Calculations on Ge3N4 (space group P31c) with HSE06 hybrid DFT yield an electronic contribution to the dielectric constant of 4.55, an index of refraction of 2.13, a birefringence of 0.010, a normal-incidence reflectance below the band gap of 0.131 and an electronic contribution to the polarizability of 11.2 Å³ per formula unit. Experiment gives Ge3N4 (Fd-3m) a refractive index of 2.4 (Brillouin scattering combined with laser ultrasonics). With HSE06 hybrid DFT, we obtain for SnInAgS4 (space group Imma) an electronic contribution to the dielectric constant of 6.78, an index of refraction of 2.60, a birefringence of 0.056, a normal-incidence reflectance below the band gap of 0.198 and an electronic contribution to the polarizability of 24.9 Å³ per formula unit. Calculations on Nb2FeNiSn2 (space group I-42d) with r2SCAN meta-GGA yield an electronic contribution to the dielectric constant of 24.2, an ionic permittivity of 14.0, an index of refraction of 4.92, a birefringence of 0.046, a normal-incidence reflectance below the band gap of 0.439 and an electronic contribution to the polarizability of 22.3 Å³ per formula unit. Calculations on Al2BaSi3O4N4 (space group Cmc2_1) with r2SCAN meta-GGA (remark: has imaginary modes) yield an electronic contribution to the dielectric constant of 3.22, an index of refraction of 1.79, a birefringence of 0.065, a normal-incidence reflectance below the band gap of 0.081, an electronic contribution to the polarizability of 18.7 Å³ per formula unit and a highest polar LO phonon frequency of 1081 cm⁻¹. Calculations on Hg(OH)F (space group P212121) with HSE06 hybrid DFT yield an electronic contribution to the dielectric constant of 3.12, an index of refraction of 1.77, a birefringence of 0.169, a normal-incidence reflectance below the band gap of 0.077 and an electronic contribution to the polarizability of 5.04 Å³ per formula unit. With r2SCAN meta-GGA, we obtain for TlRbF4 (space group Pbcm) (remark: has imaginary modes) an electronic contribution to the dielectric constant of 2.37, an ionic permittivity of 6.33, an index of refraction of 1.54, a birefringence of 0.012, a normal-incidence reflectance below the band gap of 0.045 and an electronic contribution to the polarizability of 8.15 Å³ per formula unit. With r2SCAN meta-GGA, we obtain for hexagonal Mg3BN3 an electronic contribution to the dielectric constant of 3.83, an ionic permittivity of 4.89, an index of refraction of 1.96, a birefringence of 0.221, a normal-incidence reflectance below the band gap of 0.105 and an electronic contribution to the polarizability of 10.0 Å³ per formula unit. Calculations on CaTiP2O8 (space group C2/m) with r2SCAN meta-GGA yield an electronic contribution to the dielectric constant of 3.44, an index of refraction of 1.85, a birefringence of 0.104, a normal-incidence reflectance below the band gap of 0.090, an electronic contribution to the polarizability of 15.7 Å³ per formula unit and a highest polar LO phonon frequency of 1219 cm⁻¹.